With rVV10, we obtain for CuZnAs (Cmcm) a lowest zone-center optical phonon frequency (negative if imaginary) of 50.18 cm-1.
With HSE06, we obtain for SrCa4CdSe6 (strontium calcium cadmium selenide) (C2/m) (-2.4% biaxial strain in the (010) plane) a theoretical smallest direct gap of 2.928 eV.
With PBEsol, we obtain for intermetallic CaPdPtGa2 (I-4m2) an electronic density of states near the Fermi level (within about 0.2 eV) of 0.447 states/eV per atom, a Hill shear modulus of 33.53 GPa, a Hill-averaged Young's modulus of 90.29 GPa, an elastic stiffness constant C11 of 116.3 GPa, an elastic stiffness constant C12 of 77.23 GPa and an elastic stiffness constant C13 of 88.84 GPa.
With MACE-MPA-0 (machine-learned potential), we obtain for intermetallic HfNi4 (I4/m) (on the lattice of TaNi4) a lowest zone-center optical phonon frequency (negative if imaginary) of 118.6 cm-1.
With PET-MAD-S 1.6 (machine-learned potential), we obtain for GeSi9C2 (Pmm2) (+1.6% uniaxial strain along [100]) a cell volume per atom of 16.6 Å3/atom.
With PBEsol, we obtain for CdSnAs2 (cadmium tin arsenide) (P-4m2) a cell volume per atom of 28.0 Å3/atom.
Calculations on intermetallic ZrZnAg2 (I-4m2) with WC (remark: doubtful: it includes the strain energy of another functional's geometry) yield a ΔEf of -0.13 eV per atom.
With r2SCAN, we obtain for Zn2Ge2PAs3 (C2) a hole conductivity effective mass (directional harmonic mean) of 0.136 m_0.
Calculations on intermetallic Sc4MoAl3 (I4/mmm) with PBEsol yield a theoretical band gap of 0.00 eV.
With PBEsol, we obtain for intermetallic Nb8Ni3Ru (C2/m) an electronic density of states near the Fermi level (within about 0.4 eV) of 0.979 states/eV per atom.
With PBEsol, we obtain for Ru2GaAl (P4/mmm) a ΘD (elastic) of 483.6 K.
With mBEEF, we obtain for intermetallic AgPt2Ga (I4/mmm) a theoretical band gap of 0.00 eV.
With PBEsol, we obtain for Li2HgGeTe4 (I-42m) a cell volume per atom of 30.2 Å3/atom.
Calculations on Al5P4As (Imm2) with r2SCAN (remark: doubtful) yield an electron effective mass m* of 0.32 m_0.
With PBEsol, we obtain for intermetallic MnCo4 (I4/m) (remark: doubtful) a magnetic moment of 0.54 Bohr magnetons per atom.
With PET-OMAD-S (machine-learned potential), we obtain for Zn5S2Te3 (I-4m2) a lowest zone-center optical phonon frequency (negative if imaginary) of 43.73 cm-1, a mean κ_lat (T = 300 K) of 7.882 W/m-K, a κph(300 K) perpendicular to the c axis of 9.193 W/m-K and an average κL at 300 K (isotopically pure) of 8.099 W/m-K.
Calculations on PbGeSi4 (P3m1) with HSE06 yield an electronic density of states near the Fermi level (within about 0.4 eV) of 0.087 states/eV per atom, a Hill shear modulus of 45.21 GPa, a Hill-averaged Young's modulus of 112.3 GPa, an elastic stiffness constant C11 of 133.9 GPa, an elastic stiffness constant C12 of 46.72 GPa and an elastic stiffness constant C13 of 33.23 GPa.
With PET-OMat-S (machine-learned potential), we obtain for LaCuC2 (lanthanum copper carbide) (Amm2) a ΔEf of -0.04 eV per atom.
Calculations on Sn4SSeTe2 (R3m) (+2.4% biaxial strain in the (11-20) plane) with optB88-vdW yield a cell volume per atom of 32.4 Å3/atom.
With r2SCAN, we obtain for bixbyite Al2O3 (Ia-3) (remark: without LO-TO splitting) a top zone-centre optical mode of 824 cm-1. When Al2O3 (corundum, R-3c) is measured, the highest zone-centre phonon is 751 cm⁻¹ (ceramic, Raman backscattering).
With PBEsol, we obtain for InGa2Sb2As (Imm2) a cell volume per atom of 28.4 Å3/atom.
With HSE06, we obtain for Li2MgPbSe4 (lithium magnesium lead selenide) (I-4) a ΔEf of -0.95 eV per atom.
Calculations on Bi4As2TeSe3 (Cm) with r2SCAN yield a lowest zone-center optical phonon frequency (negative if imaginary) of 30.31 cm-1.
Calculations on InAl4N5 (indium aluminum nitride) (R-3m) with HSE06 yield a theoretical smallest direct gap of 4.625 eV. As measured, Al0.8In0.2N (alloy, P63mc) has a band gap of 4.24 eV (film, along c, 300 K, spectroscopic ellipsometry).